Relaxed structures from a DFT study of Re on C's site in SiC (F-43m); Re relaxed off the site

They can include metastable forms, forms that only their symmetry keeps from distorting, and reference structures, such as a clean host or a free molecule. Many lattices were held, and may come from another functional.

A supercell with the defect (31 C, 1 Re and 32 Si atoms, charge +1, net moment 2 μB), relaxed in r2SCAN:
64
Lattice="0 8.7081 0 -8.7081 0 0 0 0 8.7081" pbc="T T T"
Si -4.313 0.01 0.01
Si -6.54 6.492 0.01
Re -7.055 0.525 0.524
C -3.268 1.099 1.099
C -1.053 3.231 1.065
C -5.373 3.37 1.113
C -7.629 5.447 1.099
C -3.257 5.436 1.105
C -5.434 7.613 1.1
C -1.191 7.552 1.113
Si -8.58 2.051 2.05
Si -4.352 2.184 2.184
Si -2.146 4.325 2.172
Si -6.526 4.374 2.198
Si -4.341 6.519 2.203
Si -0.005 6.531 2.184
Si -2.195 8.705 2.198
Si -6.399 8.577 2.528
C -1.053 1.066 3.231
C -7.595 3.231 3.231
C -3.25 3.26 3.26
C -5.438 5.447 3.286
C -1.081 5.429 3.26
C -3.268 7.616 3.286
C -5.373 1.113 3.369
C -7.643 7.552 3.369
Si -2.146 2.172 4.324
Si -8.702 4.325 4.324
Si -6.526 2.198 4.374
Si -4.335 4.351 4.35
Si -6.527 6.491 4.402
Si -2.172 6.514 4.35
Si -4.313 8.706 4.402
Si -0.02 8.705 4.374
C -7.629 1.099 5.446
C -3.257 1.105 5.435
C -5.438 3.286 5.446
C -1.081 3.26 5.429
C -7.635 5.436 5.435
C -3.263 5.441 5.441
C -1.107 7.616 5.446
C -5.438 7.617 5.454
Si -6.54 0.01 6.491
Si -4.341 2.204 6.519
Si -0.005 2.184 6.53
Si -6.527 4.402 6.491
Si -2.172 4.351 6.514
Si -4.351 6.53 6.529
Si -0.025 6.519 6.519
Si -2.224 8.706 6.491
C -5.434 1.1 7.612
C -1.191 1.113 7.551
C -3.268 3.286 7.616
C -7.643 3.37 7.552
C -1.107 5.447 7.616
C -5.438 5.454 7.616
C -7.63 7.613 7.612
C -3.276 7.617 7.616
Si -6.399 2.528 8.577
Si -0.35 8.577 8.577
Si -2.195 2.198 8.705
Si -4.313 4.402 8.705
Si -0.02 4.374 8.705
Si -2.224 6.491 8.705

A supercell with the defect (107 C, 1 Re and 108 Si atoms, charge +1, net moment 2 μB), relaxed in r2SCAN:
216
Lattice="0 13.0622 0 -13.0622 0 0 0 0 13.0622" pbc="T T T"
Si -8.663 0.012 0.011
Si -4.364 -0.001 -0.001
Si -6.525 2.191 0.001
Si -10.885 6.541 -0.001
Si -6.518 6.549 0
Si -8.707 8.709 0.006
Si -4.372 8.695 0
Si -0.014 8.702 0.001
Si -10.897 10.84 0.011
Si -6.532 10.884 0.005
Re -11.419 0.531 0.533
C -7.616 1.1 1.1
C -3.273 1.086 1.086
C -1.052 3.229 1.055
C -5.442 3.271 1.09
C -9.713 3.379 1.106
C -11.972 5.449 1.086
C -3.255 5.431 1.087
C -7.589 5.478 1.096
C -9.797 7.625 1.093
C -5.441 7.617 1.094
C -1.095 7.619 1.091
C -11.986 9.793 1.1
C -7.623 9.8 1.098
C -3.302 9.765 1.096
C -1.202 11.889 1.107
C -9.794 11.971 1.099
C -5.449 11.974 1.093
Si -12.936 2.052 2.05
Si -6.525 0.002 2.19
Si -8.699 2.189 2.187
Si -4.354 2.178 2.177
Si -2.149 4.326 2.162
Si -10.875 4.383 2.19
Si -6.522 4.363 2.182
Si -8.701 6.542 2.184
Si -4.346 6.523 2.178
Si -0.001 6.531 2.177
Si -10.887 8.702 2.19
Si -6.527 8.704 2.186
Si -2.186 8.699 2.182
Si -8.698 10.874 2.208
Si -4.365 10.878 2.184
Si -0.011 10.876 2.188
Si -2.206 13.052 2.19
Si -10.75 12.927 2.538
C -1.052 1.055 3.228
C -11.941 3.229 3.228
C -5.442 1.091 3.271
C -7.614 3.273 3.273
C -3.25 3.254 3.254
C -5.433 5.44 3.268
C -1.078 5.427 3.254
C -9.789 5.458 3.277
C -11.976 7.619 3.271
C -7.614 7.621 3.274
C -3.263 7.609 3.269
C -9.796 9.788 3.283
C -5.444 9.79 3.274
C -1.097 9.791 3.273
C -7.611 11.973 3.283
C -3.282 11.966 3.277
C -9.712 1.108 3.378
C -11.993 11.889 3.379
Si -2.149 2.162 4.325
Si -13.048 4.326 4.325
Si -4.34 4.348 4.348
Si -2.171 6.517 4.348
Si -10.875 2.191 4.382
Si -6.522 2.183 4.362
Si -8.703 4.363 4.362
Si -10.884 6.535 4.362
Si -6.523 6.529 4.357
Si -8.7 8.7 4.367
Si -4.352 8.7 4.357
Si -0.006 8.699 4.362
Si -10.879 10.826 4.425
Si -6.523 10.877 4.367
Si -2.186 10.88 4.362
Si -8.649 13.055 4.425
Si -4.358 13.061 4.362
Si -0.014 13.052 4.382
C -11.972 1.086 5.449
C -3.255 1.087 5.431
C -5.433 3.269 5.44
C -1.078 3.254 5.426
C -11.973 5.431 5.431
C -7.613 5.446 5.446
C -3.26 5.437 5.436
C -5.44 7.617 5.445
C -1.092 7.609 5.44
C -3.269 9.79 5.446
C -7.589 1.096 5.478
C -9.789 3.277 5.458
C -9.796 7.62 5.452
C -11.982 9.765 5.478
C -7.618 9.794 5.453
C -9.788 11.964 5.465
C -5.443 11.972 5.452
C -1.101 11.966 5.458
Si -10.885 -0.001 6.541
Si -6.518 0 6.548
Si -8.701 2.185 6.542
Si -4.346 2.179 6.522
Si -0.001 2.178 6.531
Si -2.171 4.348 6.516
Si -10.884 4.363 6.534
Si -6.523 4.358 6.528
Si -8.703 6.533 6.533
Si -4.35 6.527 6.526
Si -0.001 6.523 6.522
Si -10.886 8.695 6.548
Si -6.527 8.705 6.535
Si -2.181 8.7 6.528
Si -8.701 10.878 6.549
Si -4.356 10.88 6.533
Si -0.008 10.878 6.542
Si -2.186 13.061 6.534
C -9.797 1.093 7.625
C -5.441 1.094 7.617
C -1.095 1.091 7.618
C -11.976 3.271 7.618
C -7.614 3.274 7.621
C -3.263 3.269 7.609
C -5.44 5.445 7.616
C -1.092 5.44 7.609
C -9.796 5.452 7.62
C -11.979 7.617 7.617
C -7.619 7.623 7.622
C -3.269 7.617 7.616
C -9.799 9.795 7.629
C -5.446 9.796 7.622
C -1.098 9.79 7.62
C -11.979 11.974 7.625
C -7.618 11.976 7.629
C -3.275 11.972 7.62
Si -8.707 0.006 8.709
Si -4.372 0 8.694
Si -0.013 0.002 8.702
Si -10.887 2.191 8.702
Si -6.528 2.186 8.704
Si -2.186 2.183 8.699
Si -8.7 4.368 8.7
Si -4.352 4.358 8.699
Si -0.006 4.363 8.699
Si -10.885 6.549 8.694
Si -6.527 6.535 8.704
Si -2.181 6.529 8.699
Si -8.707 8.711 8.711
Si -4.358 8.705 8.704
Si -0.009 8.704 8.703
Si -10.891 10.884 8.709
Si -6.534 10.884 8.711
Si -2.191 10.877 8.699
C -11.986 1.1 9.792
C -7.624 1.098 9.8
C -3.302 1.096 9.765
C -9.796 3.283 9.788
C -5.444 3.274 9.79
C -1.096 3.273 9.791
C -3.269 5.446 9.79
C -11.981 5.478 9.765
C -7.618 5.453 9.794
C -9.799 7.629 9.795
C -5.446 7.623 9.795
C -1.098 7.621 9.79
C -11.984 9.8 9.8
C -7.624 9.801 9.801
C -3.276 9.794 9.794
C -9.799 11.976 9.798
C -5.453 11.976 9.795
C -1.107 11.973 9.787
Si -10.897 0.012 10.84
Si -10.879 4.425 10.826
Si -2.248 13.055 10.825
Si -6.532 0.006 10.883
Si -8.698 2.209 10.875
Si -4.366 2.185 10.877
Si -0.011 2.189 10.875
Si -6.523 4.368 10.876
Si -2.185 4.362 10.879
Si -4.356 6.533 10.879
Si -0.008 6.542 10.877
Si -8.701 6.55 10.877
Si -10.891 8.709 10.883
Si -6.534 8.711 10.883
Si -2.191 8.7 10.876
Si -8.711 10.888 10.887
Si -4.373 10.878 10.877
Si -0.032 10.874 10.874
C -1.202 1.108 11.889
C -11.992 3.379 11.89
C -9.796 1.101 11.972
C -5.448 1.093 11.973
C -7.611 3.283 11.973
C -3.282 3.277 11.965
C -9.787 5.465 11.964
C -5.443 5.452 11.972
C -1.101 5.458 11.965
C -11.979 7.625 11.974
C -7.618 7.629 11.976
C -3.275 7.62 11.972
C -9.799 9.798 11.975
C -5.453 9.795 11.976
C -1.107 9.788 11.973
C -11.985 11.971 11.971
C -7.622 11.976 11.975
C -3.289 11.964 11.964
Si -10.752 2.537 12.929
Si -0.361 12.927 12.926
Si -2.206 2.191 13.051
Si -8.649 4.425 13.055
Si -4.358 4.363 13.06
Si -0.014 4.383 13.051
Si -2.186 6.535 13.06
Si -2.248 10.826 13.055

A supercell with the defect (31 C, 1 Re and 32 Si atoms, charge +1, net moment 2 μB), relaxed in HSE06 with r2SCAN's correction to the forces for the k-mesh:
64
Lattice="0 8.6873 0 -8.6873 0 0 0 0 8.6873" pbc="T T T"
Si -4.306 0.014 0.01
Si -6.528 6.479 0.01
Re -7.03 0.512 0.512
C -3.265 1.098 1.099
C -1.052 3.222 1.065
C -5.366 3.363 1.113
C -7.616 5.434 1.098
C -3.255 5.425 1.106
C -1.193 7.535 1.113
C -5.43 7.6 1.1
Si -8.558 2.043 2.04
Si -2.194 0 2.193
Si -4.347 2.181 2.178
Si -2.143 4.316 2.166
Si -6.515 4.367 2.193
Si -4.336 6.509 2.198
Si -0.008 6.52 2.178
Si -6.387 8.561 2.522
C -1.052 1.065 3.222
C -7.583 3.222 3.222
C -3.248 3.253 3.253
C -5.431 5.436 3.28
C -1.084 5.417 3.253
C -3.266 7.601 3.28
C -5.367 1.113 3.364
C -7.63 7.535 3.363
Si -2.144 2.169 4.313
Si -8.684 4.316 4.313
Si -4.328 4.343 4.339
Si -2.17 6.502 4.339
Si -4.306 0.002 4.392
Si -0.023 0 4.363
Si -6.515 2.196 4.363
Si -6.515 6.479 4.392
C -7.616 1.098 5.435
C -3.255 1.106 5.425
C -5.431 3.28 5.436
C -1.084 3.253 5.418
C -7.624 5.425 5.425
C -3.26 5.43 5.43
C -5.431 7.6 5.443
C -1.111 7.601 5.436
Si -6.528 0.014 6.475
Si -2.223 0.002 6.476
Si -4.336 2.202 6.505
Si -0.009 2.181 6.516
Si -2.17 4.343 6.498
Si -6.516 4.396 6.476
Si -4.344 6.517 6.513
Si -0.029 6.509 6.505
C -1.194 1.113 7.536
C -7.631 3.363 7.535
C -5.431 1.099 7.6
C -3.267 3.28 7.601
C -5.431 5.443 7.6
C -1.111 5.436 7.601
C -7.618 7.6 7.6
C -3.274 7.6 7.6
Si -6.387 2.525 8.556
Si -0.353 8.561 8.557
Si -2.194 2.196 8.684
Si -4.306 4.396 8.685
Si -0.023 4.367 8.684
Si -2.223 6.479 8.685

A supercell with the defect (31 C, 1 Re and 32 Si atoms, charge +1, net moment 2 μB), relaxed in PBEsol with r2SCAN's correction to the forces for the k-mesh:
64
Lattice="0 8.7165 0 -8.7165 0 0 0 0 8.7165" pbc="T T T"
Si -4.317 0.015 0.012
Si -6.552 6.498 0.012
Re -7.036 0.493 0.496
C -3.276 1.104 1.104
C -1.052 3.229 1.071
C -5.384 3.376 1.12
C -3.265 5.442 1.111
C -7.644 5.452 1.104
C -5.449 7.625 1.102
C -1.2 7.561 1.12
Si -8.575 2.039 2.036
Si -2.202 0.003 2.202
Si -4.364 2.189 2.186
Si -2.148 4.329 2.174
Si -6.539 4.382 2.202
Si -4.351 6.531 2.207
Si -0.008 6.545 2.185
Si -6.405 8.589 2.535
C -1.053 1.07 3.23
C -7.61 3.229 3.229
C -3.259 3.264 3.264
C -1.087 5.436 3.263
C -5.45 5.454 3.292
C -3.277 7.626 3.292
C -5.383 1.122 3.378
C -7.66 7.561 3.376
Si -2.149 2.178 4.326
Si -8.714 4.329 4.325
Si -4.321 0.001 4.408
Si -0.025 0.003 4.378
Si -6.539 2.206 4.379
Si -4.343 4.357 4.354
Si -6.537 6.501 4.407
Si -2.177 6.523 4.353
C -3.266 1.111 5.443
C -1.087 3.264 5.436
C -7.651 5.442 5.442
C -3.271 5.448 5.448
C -7.644 1.104 5.453
C -5.45 3.292 5.455
C -5.449 7.626 5.461
C -1.115 7.626 5.454
Si -6.552 0.015 6.494
Si -2.231 0.001 6.497
Si -4.353 2.211 6.529
Si -0.009 2.189 6.54
Si -6.537 4.412 6.498
Si -2.177 4.357 6.519
Si -4.358 6.538 6.535
Si -0.03 6.531 6.528
C -5.451 1.1 7.628
C -1.201 1.122 7.559
C -3.279 3.292 7.627
C -7.66 3.376 7.561
C -5.449 5.462 7.626
C -1.115 5.454 7.627
C -7.642 7.625 7.626
C -3.285 7.626 7.626
Si -6.409 2.536 8.585
Si -0.359 8.589 8.582
Si -2.202 2.206 8.715
Si -4.321 4.411 8.714
Si -0.025 4.382 8.715
Si -2.23 6.501 8.714
